DFT results

| crystal | symmetry | case | method | remark | result | experiment |
|---|---|---|---|---|---|---|
| Cd3Be5S4Se4 | P3m1 | at 8 GPa | r2SCAN | - | directionally averaged hole effective mass (harmonic mean) 0.430 m_0 | - |
| CaZnSe2 | I-42d | - | PBEsol | - | ρ_calc 4.437 g/cm3; average nearest-neighbor distance 2.544 Å; a 6.844 Å; c-axis lattice parameter 8.417 Å; ⟨d⟩ from the Ca site to its 4 NNs 2.864 Å | - |
| NpAlGa | P6/mmm | +2.4% biaxial strain in the (0001) plane | PBEsol | - | net magnetization 1.22 μB/atom | - |
| ZrNb2Si2C5 | P3m1 | P3m1 order with 20% unlike pairs | HSE06 | - | calculated energy band gap 0.00 eV | - |
| Ba2ZrBiO6 | P2_1/c | - | PBEsol | - | ⟨d⟩ from the Ba site to its 8 NNs 2.888 Å | - |
| Hf2GeSiO8 | P-4m2 | - | WC | - | cell volume per atom 11.9 Å3/atom | - |
| HfTa2NiSi4 | Pmm2 | at 3 GPa | HSE12s | - | density of states within about 0.2 eV of the Fermi energy 0.265 states/eV per atom | - |
| Hf3TaAu8 | Immm | - | HISS | - | calculated energy band gap 0.00 eV | - |
| Mg4CdHgSn2Se8 | Pm | - | r2SCAN | - | formation energy from the elements -0.90 eV atom⁻¹ | - |
| cubic pyrochlore Ca2Ta2O7 | - | +1.6% uniaxial strain along [111] | HSE06 | - | calculated lowest direct band-gap energy E_dir 3.746 eV; directionally averaged hole effective mass (harmonic mean) 1.705 m_0; E(ε) − E(0) 2.782 meV/atom; tension-positive uniaxial stress 4.557 GPa | - |
| r-BN | R3m | at 6 GPa | non-SCC DFTB+LJ (tight binding) | doubtful | electron band mass 0.78 m_0 | - |
| MgIrF6 | R-3 | - | r2SCAN | - | C44 48.03 GPa; maximum local spin moment 0.601 μB; Poisson's ratio (Hill) 0.158; longitudinal sound speed in the polycrystalline material 3.571 km s⁻¹; speed of sound (shear waves, polycrystal) 2.276 km s⁻¹; Debye temperature from elastic wave velocities 321.3 K | - |
| C20H20F6O4PS12 | P-1 | at 1.5 GPa | rVV10 | - | cell volume per atom 10.9 Å3/atom | C20H20F6O4PS12 (P-1) at ambient pressure: volume = 12.20 Å³/atom (293 K, diffraction) |
| HfIr3 | Pm-3m | - | LDA | - | density of states within about 0.2 eV of the Fermi energy 0.674 states/eV per atom; avg. Fermi velocity v_F 5.220 10⁵ m/s; isotropic shear modulus μ (Hill approximation) 176.5 GPa; VRH Young's modulus 448.1 GPa; C11 475.7 GPa; C12 247.8 GPa | - |
| C10H10F2CdN6O2 | P-1 | - | DD-r²SCANH | - | calculated energy band gap 6.05 eV | - |
| BaPtZn3 | Pm-3m | - | r2SCAN | - | formation energy from the elements -0.50 eV atom⁻¹ | - |
| Ge2SeTe | - | sheet, +1.5% biaxial strain in its plane | HSE06 | - | electron affinity (EA) 3.37 eV | - |
| C15 CaNi2 | - | - | PBEsol | - | K_0 105 GPa | - |
| ZnYGaSe2Te2 | C2 | - | PBEsol | - | cell volume per atom 28.2 Å3/atom | - |
| ZnBe2S3 | Cc | - | PET-MAD-S 1.6 (machine-learned potential) | - | formation energy from the elements -1.17 eV atom⁻¹ | - |
| keatite (SiO2) | P4_32_12 | - | PBEsol | - | cell volume per atom 14.3 Å3/atom | volume = 13.22 Å³/atom (293 K, diffraction) |
| GaBP2 | Aem2 | - | r²SCAN+rVV10 | doubtful: the gap is so narrow that the bands may be inverted | electron band mass 0.54 m_0 | - |
| AuSnSb | P2_13 | - | PET-MAD-S 1.6 (machine-learned potential) | without LO-TO splitting | highest optical phonon frequency at Γ 160 1/cm | - |
| Pb2Cd2SnSe5 | P-1 | - | r2SCAN | - | a 7.310 Å; lattice parameter b 8.392 Å; c-axis lattice parameter 9.451 Å; ρ_calc 7.239 g/cm3; average nearest-neighbor distance 2.888 Å; smallest first-neighbour distance of tin 2.904 Å | - |
| La3Y2LuO9 | P3m1 | - | HSE06 | - | formation energy from the elements -3.60 eV atom⁻¹ | - |
| SnGe5S6 | P2/m | - | PET-OMat-S (machine-learned potential) | - | formation energy from the elements -0.23 eV atom⁻¹ | - |
| chalcopyrite LiInS2 | I-42d | - | PET-OMat-S (machine-learned potential) | - | isotropic shear modulus μ (Hill approximation) 17.40 GPa; VRH Young's modulus 45.11 GPa; C11 49.45 GPa; C12 27.36 GPa; C13 31.42 GPa; C33 54.18 GPa | - |
| Mg8SeTe7 | Pmm2 | - | PBEsol | - | cell volume per atom 32.4 Å3/atom | - |
| bismite (Bi2O3) | - | +2% uniaxial strain along [100], other dimensions held | PBEsol | - | directionally averaged hole effective mass (harmonic mean) 1.250 m_0; E(ε) − E(0) 1.980 meV/atom; tension-positive uniaxial stress 2.115 GPa | - |
| Co2PdSi2 | P4/mbm | +1.2% biaxial strain in the (100) plane | PBEsol | - | cell volume per atom 11.6 Å3/atom | - |
| HfRuNi4 | F-43m | - | r2SCAN | doubtful: it includes the strain energy of another functional's geometry | formation energy from the elements -0.28 eV atom⁻¹ | - |
| Ba6Zn2HgIn3 | Immm | +6.75% shear strain between [010] and [100] | r2SCAN | - | density of states within about 0.4 eV of the Fermi energy 0.741 states/eV per atom; E(ε) − E(0) 10.09 meV/atom; shear stress component 1.300 GPa | - |